Calculated properties

Crystal & Space group & Case & Functional & Remark & net spin moment [μB/atom] & measured \\
\hline
trigonal In3Fe2 & P-3m1 & (0001) plane strained biaxially by -1% & PBEsol & - & 0.85 & - \\
NaAgBaCrV2O8 & P3m1 & - & PBEsol & - & 0.14 & - \\
monoclinic Hf2VSeS5 & Cm & under 3 GPa & HSE06 & - & 0.11 & - \\
rhombohedral FeMnF6 & R-3 & - & r²SCAN & not the ground state & 1.12 & - \\
cubic NiRuMo2Si2 & F-43m & - & r²SCAN & - & 0.32 & - \\
hexagonal PtCo3 & P-6m2 & - & WC & - & 1.35 & - \\
trigonal Co6RhPt3 & P3m1 & - & HSEsol & - & 1.36 & - \\
triclinic Fe2As2N3Br3 & P1 & - & LDA & - & 0.00 & - \\
trigonal FeOsBaO6 & P-31m & - & PBEsol & doubtful & 0.30 & - \\
AlFe2B2 MAB phase & - & parallel spins & WC & - & 0.45 & AlFe2B2 (orthorhombic AlFe2B2 type, Cmmm): saturation moment per atom = 0.5 μB (powder, SQUID magnetometry) \\
orthorhombic Au3Li3Mn2 & Pmmm & - & HSE06 & not the ground state & 1.17 & - \\
GdAgGe & P63/mmc & on the lattice of GdCuGe & PBEsol & - & 2.35 & - \\
trigonal Mn2Li14O9 & P-3 & +3% biaxial strain in (0001), no Poisson relaxation & AM05 & - & 0.40 & - \\
inverse Heusler Fe2CoSi & F-43m & - & HSE06 & - & 1.64 & saturation moment per atom = 1.22 μB (polycrystal, 5 K, SQUID magnetometry at 5 T) \\
tetragonal NiLiNaKO2 & I-4m2 & - & PBEsol & - & 0.17 & - \\
Mn2SnPb3 & Fmm2 & +2.4% biaxial strain in the (001) plane, other dimensions held & PBEsol & - & 1.08 & - \\
tetragonal NiSr2O2ClI & I4mm & - & PBEsol & - & 0.09 & - \\
CoZr4N5 & I4/m & spins ferromagnetic & r²SCAN & - & 0.24 & - \\
B20-type manganese monogermanide & - & -3% uniaxial deformation along [001] & HSE12s & - & 1.53 & unstrained MnGe (B20, P213): saturation moment per atom = 0.95 μB (in a saturating field, 5 K, approximate; field-induced technical saturation above about 13 T, helimagnet, magnetization curves) \\
tetragonal CrLi2RbO4 & I-42m & ferromagnetic (001) planes stacked antiferromagnetically & HSE06 & - & 0.00 & - \\
PbMoF6 & P312 & +3% uniaxial strain along [0001], other dimensions held & PBEsol & - & 0.25 & - \\
trigonal NiCo7Ir2 & P3m1 & under 20 GPa & r²SCAN & - & 1.37 & - \\
tetragonal Ga2ZnIr2Co2Cr & P4mm & - & optB88-vdW & - & 0.35 & - \\
hexagonal MnMg6As2 & P-62m & P-62m ordering, 50% unlike pairs & PBEsol & - & 0.40 & - \\